DFT results

- rhombohedral indium gallium aluminum arsenide In2GaAlAs4 (space group R3m), neutral v_As (next to 1 Ga and 3 In), supercell of 32 atoms: DFT-r2SCAN (remark: doubtful) net spin moment of the cell 0.925 μB
- In4As3N (space group P-43m): DFT-PBE volume 25.6 Å³/atom
- orthorhombic hafnium tungsten oxide Hf3WO8(100) slab (space group Cmmm), thickness t = 10.2 Å: DFT (LDA) work function 4.77 eV
- Ga4Sb3As (space group P-43m): CHGNet 0.3.0 (machine-learned potential) transverse speed of sound in a polycrystal 1.122 km/s, elastic Debye temperature 124.3 K
- orthorhombic In3PAsSb(010) slab (space group Imm2), thickness t = 8.9 Å: PET-OMAD-S+D3(BJ) (machine-learned potential) surface energy 0.74 J/m2
- c-BN(110) slab, thickness t = 5.1 Å: MS2 electron affinity 3.60 eV; vs experimental value: BN (cubic, F-43m): electron affinity = -0.3 eV
- rhombohedral strontium magnesium selenide SrMgSe2 (space group R-3m), neutral v_Mg, in-plane biaxial strain of -1.5%, (0001) orientation (pseudocubic {111}), 28-atom simulation cell: DFT-PBE (remark: doubtful) calculated widest gap near the Fermi level 2.602 eV
- wurtzite GaAs(10-10) slab (space group P63mc), thickness t = 10.6 Å: DFT (LDA) ionization energy 5.13 eV; vs experimental value: GaAs (F-43m): ionisation energy = 5.5 eV (sum of gap and electron affinity)
- monoclinic SiO2(010) slab (space group Cc), thickness t = 8.8 Å: HSE06@PBE calculated smallest direct gap 3.547 eV; vs experimental value: bulk SiO2 (P42/mnm): optical gap = 8.75 eV (single crystal, 290 K, optical absorption threshold)
- trigonal ordered Cd0.5Zn0.5Se(11-20) slab (space group P3m1), thickness t = 8.3 Å: DFT-PBEsol surface energy 0.29 J/m2
- orthorhombic Pt-Cu compound PtCu5 (space group Cmmm), neutral v_Pt, 36-atom host supercell, Pt-rich regime: DFT-r2SCAN formation energy 1.83 eV
- Ni3Sn (space group P63/mmc), (0001) surface, 4.3 Å film: optB88-vdW work function 4.70 eV
- alpha-Ti, Hf_Ti, with 6.25% hafnium: DFT-r2SCAN density of states within about 0.4 eV of the Fermi level 0.990 states/eV per atom
- monoclinic InGaPAs(010) slab (space group Pm), thickness t = 18.3 Å: WC electron affinity 4.10 eV
- orthorhombic ordered NiGe0.5Si0.5(010) slab (space group Pmc21), thickness t = 16.8 Å: DFT (LDA) surface energy 2.40 J/m2
- CoNiSi4 (space group R-3m), neutral Co-on-Ni antisite, 24-atom cell, from the pure elements: DFT-PBEsol formation energy -0.32 eV
- tetragonal SrZnPF(100) slab (space group P4/nmm), thickness t = 8.1 Å: vdW-DF2 calculated band gap 1.35 eV
- rhombohedral ordered Cs0.5Rb0.5H (space group R-3m), neutral Rb_Cs, supercell of 28 atoms: DFT-PBEsol mean outward shift of the defect site's first shell of neighbours -0.088 Å, largest shift of a host atom 0.088 Å
- monoclinic gallium aluminum arsenide Ga2AlAs3 (space group Cm), neutral v_Al, supercell of 30 atoms: DFT-PBEsol mean outward shift of the defect site's first shell of neighbours -0.259 Å, largest shift of a host atom 0.314 Å
- rock-salt ZrN(001) slab, thickness t = 6.8 Å: PBE+rVV10L work function 2.29 eV; vs experimental value: ZrN (Fm-3m): work function = 3.9 eV
- tetragonal magnesium tantalum nitride MgTaN2(110) slab (space group P4/mmm), thickness t = 8.7 Å: DFT-PBEsol density of states within about 0.2 eV of the Fermi level 0.172 states/eV per atom
- trigonal ordered Mg0.25Zn0.75O (space group P3m1): SevenNet-l3i5 (machine-learned potential) volume 12.4 Å³/atom
- wurtzite MgSe(10-10) slab (space group P63mc), thickness t = 7.3 Å: DFT-PBEsol ionization energy 6.33 eV
- beta1-Cu3Al, Pt_Cu (next to 4 Al and 4 Cu), 1/24 substitution: SevenNet-l3i5 (machine-learned potential) substitution energy -1.13 eV
- ZnCl2 (space group P42/nmc), sheet, 2 layers: HSE06@PBE calculated band gap 5.52 eV
- Sc-Nb-Ga compound ScNbGa2, (110) slab, around 8 angstroms thick, outermost niobium swapped out for hafnium: DFT-PBEsol mean distance to the nearest neighbour 2.838 Å, height between the outermost atoms 6.589 Å, distance from a replaced site to the nearest atom of the rest of the film 2.820 Å
- monoclinic barium strontium silicide Ba2SrSi6(010) slab (space group C2/m), thickness t = 8.0 Å: DFT (LDA) work function 3.18 eV
- full-Heusler Co2ZrGa(110) slab, thickness t = 4.2 Å: DFT-r2SCAN calculated band gap 0.00 eV
- orthorhombic Zr2HfSiO8 (space group Cmmm), neutral Zr_Hf, 48-atom cell, μ_i = μ_i(pure element): DFT-r2SCAN formation energy 0.20 eV
- rhombohedral Be-Ir-Ga-Al compound Be2Ir4GaAl (space group R-3m): DFT-r2SCAN density of states within about 0.4 eV of the Fermi level 0.270 states/eV per atom
- InSbSe2Te, Sn_Sb in a sheet, with 25% tin: DFT-r2SCAN (remark: doubtful) net spin moment of the cell 0.409 μB, largest spin moment on one atom 0.037 μB
- monoclinic Fe-Co-Pt-Mn compound Fe2CoPt2Mn3 (space group C2/m): DFT-r2SCAN density of states within about 0.4 eV of the Fermi level 0.678 states/eV per atom, spin polarisation near the Fermi level -50.28 %, largest spin moment on one atom 3.703 μB